Simulation summary

formula, symmetry, case, theory, remark, mean atomic volume [Å3/atom], measured
Au3Ge, P6_3/mmc, -, r2SCAN meta-GGA, -, 17.9, -
In2Al3P5, R3m, +1.5% biaxial strain in the (10-10) plane, GFN1-xTB (tight binding), -, 23.8, -
sodium hexafluoroiridate(IV), P-31m, external pressure of 10 GPa, r2SCAN meta-GGA, "doubtful: the run may have ended in a false, metastable or unconverged electronic or spin state", 11.4, -
Sb2S2Te, I4/mmm, -, GGA-PBEsol, -, 24.6, -
Pd7NiB4, Cm, uniaxially strained by -2.4% along [001], PET-MAD-S 1.6 (machine-learned potential), -, 12.2, -
CoCaS2O8, C2/m, uniaxially strained by +0.5% along [100], MACE-MPA-0 (machine-learned potential), -, 13.0, -
Zn4HgCd3Se8, R3m, external pressure of 1.5 GPa, SevenNet-0 (machine-learned potential), -, 26.0, -
Bi2Ba4S, I4/mmm, -, vdW-DF-cx, -, 43.4, -
FeAlSn, I4mm, +1.5% biaxial strain in the (001) plane, LAK, doubtful, 17.3, -
InZnEu, Imm2, "biaxial ε∥ = +1.6%, (001) plane", GGA-PBEsol, -, 24.2, -
wurtzite zinc polonide, -, -, GGA-PBEsol, -, 31.0, ZnPo (F-43m): volume = 31.39 Å³/atom (diffraction)
VW2Te4Se2, P3m1, -, r2SCAN+rVV10, -, 24.7, -
C2Cl4N3P, Cmcm, external pressure of 1.5 GPa, HSE06+D3, -, 18.3, -
Mo2SSe2Te, P3m1, +1% biaxial strain in the (0001) plane, rev-vdW-DF2, -, 21.3, -
Pd3FePt4, P4/mmm, -, GGA-PBEsol, -, 14.4, -
HgPb5SSe5, R3, -, HSE06 hybrid DFT, -, 34.5, -
Lu2CrAlO6, P4/mmm, -, r2SCAN meta-GGA, not the ground state, 10.3, -
Fe2Ni12GaGe, I4/mmm, -, PET-OMat-S (machine-learned potential), -, 11.2, -
In2ScKBr6, R3, external pressure of 6 GPa, GGA-PBEsol, -, 26.4, -
Ti3NiS6, R-3, -, GGA-PBEsol, -, 16.0, volume = 16.95 Å³/atom (diffraction)
Ga4Se3S, P63mc, at 6 GPa, rev-vdW-DF2, -, 21.2, -
Ga2Al3As4Sb, Imm2, -, LAK, -, 25.0, -
ilmenite-type zinc metasilicate, -, uniaxially strained by +1.2% along [0001], MACE-MPA-0+D3(BJ) (machine-learned potential), -, 9.2, unstrained ZnSiO3 (C2/c): volume = 11.05 Å³/atom (diffraction)
Al5RhZr, P4/mmm, "biaxial ε∥ = -2.4%, (100) plane", DFT-LDA, -, 15.8, -